At the r2SCAN meta-GGA level, wurtzite-stannite Cu2MgSiS4 shows a volume of 18.6 Å³/atom. Measurements on Cu2MgSiS4 (Pmn21) find a volume of 18.83 Å³/atom (293 K, diffraction).
At the r²SCAN+rVV10 level, YbSnBr4 (P2/m) shows a volume of 32.6 Å³/atom.
At the r2SCAN meta-GGA level, MnPd12Ag3 (P4/mmm) shows a volume of 15.3 Å³/atom.
At the r²SCAN+rVV10 level, a random alloy of Al0.867Mn0.133Sb (F-43m) shows a volume of 29.2 Å³/atom.
At the r²SCAN+rVV10 level, In2S3 (indium sulfide) (C2/m) shows a volume of 25.3 Å³/atom. In the lab, In2S3 (R-3c) shows a volume of 21.83 Å³/atom (diffraction).
At the r²SCAN+rVV10 level, Na2TeBr6 (R-3) shows a volume of 30.6 Å³/atom.
According to r2SCAN meta-GGA, a random solid solution of V3Si0.5Ir0.5 (Pm-3n) has a volume of 13.1 Å³/atom.
According to r2SCAN meta-GGA, a random solid solution of W0.25Nb0.75 (Im-3m) has a volume of 17.4 Å³/atom.
According to r²SCAN+rVV10, a random solid solution of In0.636Sb0.364P (F-43m) (remark: The cell didn't keep the structure that is given, since its atoms moved up to 1.6 Å from their sites, so its values are those of a distorted form) has a volume of 25.7 Å³/atom.
According to r²SCAN+rVV10, a random solid solution of In0.75Ga0.25Se (R3m) has a volume of 28.2 Å³/atom.
At the r2SCAN meta-GGA level, orthorhombic LaTiO3 (Pnma) shows a volume of 12.4 Å³/atom. When it is measured, the volume is 12.52 Å³/atom (diffraction).
At the r2SCAN meta-GGA level, CuPt-ordered GaAlAs2 (R3m) shows a volume of 22.8 Å³/atom.
According to r²SCAN+rVV10, a random solid solution of Cd0.875Mg0.125GeAs2 (I-42d) has a volume of 24.9 Å³/atom.
At the r²SCAN+rVV10 level, a random solid solution of In0.111Ga0.889As (F-43m) shows a volume of 23.1 Å³/atom.
According to r²SCAN+U, a random alloy of Ni0.667Cu0.333Nb2O6 (Pbcn) (remark: The cell didn't keep the structure that is given, since the atoms of one kind of site moved 0.08 Å together, so its values are those of a distorted form) has a volume of 11.2 Å³/atom.
According to r2SCAN meta-GGA, MgV6O15 (Cm) has a volume of 11.7 Å³/atom.
According to r2SCAN meta-GGA, a random solid solution of Cr0.5Ni0.5Si (P2_13) has a volume of 11.6 Å³/atom.
According to r²SCAN+rVV10, MnSbSe4 (P2/m) has a volume of 23.7 Å³/atom.
At the r²SCAN+rVV10 level, GdBiCuO4 (I4mm) shows a volume of 13.3 Å³/atom.
According to r²SCAN+U, a random alloy of GdTi0.25Cr0.75O3 (Pnma) has a volume of 11.4 Å³/atom.
At the r²SCAN+rVV10 level, PbTcO4Br (C2/m) shows a volume of 20.9 Å³/atom.
At the r²SCAN+rVV10 level, Cu2TiS3 (P2_1/m) shows a volume of 17.9 Å³/atom.
According to r2SCAN meta-GGA, a random alloy of SrNb0.5Ge0.5O3 (Pm-3m) has a volume of 12.3 Å³/atom.
At the r²SCAN+rVV10 level, a random solid solution of Zn0.9Cd0.1Te (P6_3mc) shows a volume of 28.7 Å³/atom.
According to r2SCAN meta-GGA, a random alloy of Pd3Si0.75P0.25 (Pnma) has a volume of 14.6 Å³/atom.
At the r²SCAN+U level, a random solid solution of V1.5Cr0.5O3 (C2/c) shows a volume of 10.0 Å³/atom.
According to r²SCAN+rVV10, a random alloy of Y1.5Zr4.5FeSb2 (P-62m) (remark: The cell didn't keep the structure that is given, since the atoms of one kind of site moved 0.14 Å together, so its values are those of a distorted form) has a volume of 22.6 Å³/atom.
According to r2SCAN meta-GGA, shandite-type Pd3Pb2Se2 has a volume of 21.7 Å³/atom.
According to r²SCAN+rVV10, Mg2CdZn2Te5 (I-4m2) has a volume of 31.5 Å³/atom.
According to r²SCAN+rVV10, HfSiTe4 (Cmc2_1) has a volume of 29.0 Å³/atom.
According to r²SCAN+U, a random solid solution of Ni1.75Mg0.25V2O7 (P2_1/c) has a volume of 11.4 Å³/atom.
According to r2SCAN meta-GGA, dolomite-type SrSn(BO3)2 has a volume of 11.9 Å³/atom. Measurements on it find a volume of 11.82 Å³/atom (diffraction).